Computed values

Measurements on Zn2MoO4(SeO3) (P21) find a volume of 13.87 Å³/atom (293 K, diffraction). AM05 predicts that Zn2MoO4(SeO3) [P21, No. 4] has a volume of 14.3 Å³ per atom. In the lab, Cr2(SO4)3 (R-3) shows a = 8.132, c = 21.943 Å (hexagonal). HSE06 gives Cr2(SO4)3 [R-3, No. 148] a lattice constant a of 8.192 Å and a lattice constant c of 22.052 Å.